{"compound": "B1 lithium chloride", "system": "+2.4% biaxial strain in the (001) plane", "method": "DFT-PBEsol", "mass per unit volume [g/cc]": 2.103, "nearest-neighbor distance averaged over all atoms [angstrom]": 2.493, "minimum first-shell distance around Li [angstrom]": 2.493, "first-shell Li bond distance (max.) [angstrom]": 2.591, "relative change in the (001) interplanar spacing [%]": -1.466, "experimental value": "unstrained LiCl (Fm-3m): density 2.068 g/cm³ (single crystal, 295 K)"}
{"compound": "In₃AlP₄", "space_group": "#115", "method": "DFT-r2SCAN", "cell volume per atom [Å³/atom]": 24.3}
{"compound": "KPbAs", "space_group": "#194", "method": "PET-OMAD-S (machine-learned potential)", "lowest q = 0 optical phonon frequency ν_opt (minus sign if imaginary) [cm-1]": -53.24}
{"compound": "silicon", "method": "GW (G0W0 from PBE)", "calculated direct gap Eg,dir [eV]": 3.181, "experimental value": "smallest direct gap 3.4 eV (300 K)"}
{"compound": "GaAl2PAs2", "space_group": "P3m1", "method": "DFT (LDA)", "cell volume per atom [Å³/atom]": 21.5}
{"compound": "HfSiC₂", "space_group": "#156", "system": "+1% uniaxial strain along [1-100]", "method": "DFT-PBE", "directionally averaged hole effective mass (harmonic mean) [m_e]": 1.297, "strain energy [meV per atom]": 0.852, "uniaxial stress σ (positive in tension) [GPa]": 2.112}
{"compound": "Sn₂SbAs", "space_group": "#123", "method": "DFT-PBEsol", "cell volume per atom [Å³/atom]": 25.9}
{"compound": "GaAlN₂", "space_group": "#160", "system": "+1% uniaxial strain along [1-100]", "method": "DFT-PBEsol", "cell volume per atom [Å³/atom]": 11.0}
{"compound": "CaRh₂P₂", "space_group": "#139", "method": "PET-OMAD-S (machine-learned potential)", "cell volume per atom [Å³/atom]": 15.3}
{"compound": "Rb₂ICl", "space_group": "#123", "method": "DFT-PBEsol", "isotropic shear modulus μ (Hill approximation) [GPa]": 6.36, "modulus of elasticity (Hill average) [GPa]": 16.36, "highest zone-center phonon frequency of the computed cell [cm-1]": 107.0, "mixing enthalpy with respect to Fm3̄m RbCl and Fm3̄m RbI [meV per atom]": 46.93, "Poisson's ratio (Hill)": 0.287, "isotropic aggregate VP [km s⁻¹]": 2.565}
{"compound": "NaLi₂P", "space_group": "#225", "method": "GW (G0W0 from PBE)", "calculated energy gap [eV]": 2.35}
{"compound": "rock salt lanthanum antimonide", "space_group": "#225", "method": "DFT-PBEsol", "cell volume per atom [Å³/atom]": 33.6, "experimental value": "volume 33.93 Å³/atom (diffraction)"}
{"compound": "SrMg₂N₂", "space_group": "#164", "system": "+1.6% biaxial strain in the (0001) plane", "method": "DFT-PBE", "cell volume per atom [Å³/atom]": 15.5}
{"compound": "lithium hexafluoroarsenate", "space_group": "#148", "method": "PET-OMAD-S (machine-learned potential)", "lowest q = 0 optical phonon frequency ν_opt (minus sign if imaginary) [cm-1]": 85.28}
{"compound": "Sc₂AlN₃", "space_group": "#164", "method": "GW (G0W0 from PBE)", "calculated direct gap Eg,dir [eV]": 2.946}
{"compound": "γ-CuTi-type TiAg", "system": "+1.5% biaxial strain in the (001) plane", "method": "PBE+rVV10L", "density of states within about 0.2 eV of the Fermi energy [states/eV per atom]": 0.443, "average in-plane stress (σxx + σyy)/2 (tensile > 0) [GPa]": 2.084}
{"compound": "fcc niobium dihydride", "system": "+1.2% uniaxial strain along [001]", "method": "PET-OMat-S (machine-learned potential)", "strain energy [meV per atom]": 0.488, "uniaxial stress σ (positive in tension) [GPa]": 1.827}
{"compound": "cubic scandium mononitride", "system": "at 2 GPa", "method": "DFT-r2SCAN", "a [angstrom]": 4.484, "mass per unit volume [g/cc]": 4.343, "nearest-neighbor distance averaged over all atoms [angstrom]": 2.242, "minimum first-shell distance around N [angstrom]": 2.242, "first-shell N bond distance (max.) [angstrom]": 2.242, "volumetric strain [%]": -0.914, "experimental value": "ScN (Fm-3m) at ambient pressure: a = 4.509 Å (diffraction), density 4.2 g/cm³"}
{"compound": "rock salt sodium bromide", "method": "HSEsol", "calculated direct gap Eg,dir [eV]": 5.298, "experimental value": "optical gap 6.7 eV (lowest absorption peak)"}
{"compound": "rosiaite (lead metaantimonate)", "system": "+2% biaxial strain in the (0001) plane", "method": "DFT-PBEsol", "lowest q = 0 optical phonon frequency ν_opt (minus sign if imaginary) [cm-1]": 71.92, "isotropic average of the lattice thermal conductivity tensor at 300 K [W m-1 K-1]": 4.721, "phonon thermal conductivity perpendicular to the c-axis at 300 K [W m-1 K-1]": 6.085, "lattice thermal conductivity parallel to c (300 K) [W m-1 K-1]": 1.994, "mean phonon thermal conductivity κph at 300 K, excluding phonon-isotope scattering [W m-1 K-1]": 4.743}
{"compound": "HfRuNiSi₂", "space_group": "#119", "method": "DFT-PBEsol", "E_form [eV/atom]": -0.78}
{"compound": "cadmium telluride", "system": "+2% biaxial strain in the (001) plane", "method": "PET-OMAD-S (machine-learned potential)", "lowest q = 0 optical phonon frequency ν_opt (minus sign if imaginary) [cm-1]": 138.4, "isotropic average of the lattice thermal conductivity tensor at 300 K [W m-1 K-1]": 6.434, "phonon thermal conductivity perpendicular to the c-axis at 300 K [W m-1 K-1]": 6.517, "lattice thermal conductivity parallel to c (300 K) [W m-1 K-1]": 6.269, "mean phonon thermal conductivity κph at 300 K, excluding phonon-isotope scattering [W m-1 K-1]": 6.572, "experimental value": "unstrained CdTe (F-43m): thermal conductivity 0.06 W/(cm K) (298 K, approximate value), thermal conductivity 7.5 W/(m K) (300 K), thermal conductivity 6.28 W/(m K) (lattice part)"}
{"compound": "TiTaCN", "space_group": "#156", "system": "on the lattice of ZrTaCN", "method": "DFT-r2SCAN", "ab-plane electron-phonon resistivity at 300 K [micro-ohm cm]": 62.88, "ρph(300 K) along c [micro-ohm cm]": 38.82, "total EPC strength λ": 0.525, "electronic mean free path at T = 300 K [nm]": 5.050}
{"compound": "wurtzite AlN", "space_group": "P63mc", "method": "PBE+D4", "calculated direct gap Eg,dir [eV]": 4.254, "experimental value": "band gap 6.2 eV (adamantine, 300 K)"}
{"compound": "IrRh₃Al₄", "space_group": "#229", "method": "DFT-PBE", "density of states within about 0.4 eV of the Fermi energy [states/eV per atom]": 0.294, "mixing enthalpy with respect to Pm3̄m IrAl and Pm3̄m RhAl [meV per atom]": -1.908}
{"compound": "chalcopyrite lithium gallium telluride", "space_group": "#122", "system": "at 0.5 GPa", "method": "PET-OMAD-S (machine-learned potential)", "cell volume per atom [Å³/atom]": 28.8}
{"compound": "rutile SnO2", "space_group": "P42/mnm", "system": "-4.5% biaxial strain in the (001) plane", "method": "DFT-PBEsol", "relative change in the (001) interplanar spacing [%]": 3.820}
{"compound": "antiperovskite Sc₃InB", "method": "PET-OMat-S (machine-learned potential)", "cell volume per atom [Å³/atom]": 20.6, "experimental value": "volume 18.96 Å³/atom (diffraction)"}
{"compound": "AlB2-type ZrB2", "space_group": "P6/mmm", "method": "PET-OMAD-S (machine-learned potential)", "cell volume per atom [Å³/atom]": 10.1, "experimental value": "volume 10.18 Å³/atom (diffraction)"}
{"compound": "antiperovskite Ca3PbO", "space_group": "Pm-3m", "method": "DFT-PBEsol", "remark": "doubtful", "Gruneisen gamma at 300 K": 1.541}
{"compound": "InGaN₂", "space_group": "#115", "system": "-2% biaxial strain in the (110) plane", "method": "DFT-PBEsol", "isotropic shear modulus μ (Hill approximation) [GPa]": 71.52, "modulus of elasticity (Hill average) [GPa]": 188.2, "strain energy [meV per atom]": 6.653, "average in-plane stress (σxx + σyy)/2 (tensile > 0) [GPa]": -4.037, "Poisson's ratio (Hill)": 0.316}
{"compound": "InAl₂PAs₂", "space_group": "#119", "method": "DFT-PBEsol", "remark": "doubtful", "average high-frequency dielectric constant": 10.49, "direction-averaged n(0)": 3.238}